We ran PBEsol on double perovskite Ba₂CdWO₆ (under 12 GPa) (remark: without LO-TO splitting) and found that its highest-frequency Γ mode without LO–TO splitting is 914 cm^-1. As measured, Ba2CdWO6 (Fm-3m) at ambient pressure has a highest zone-centre phonon of 845 cm⁻¹ (powder, Raman).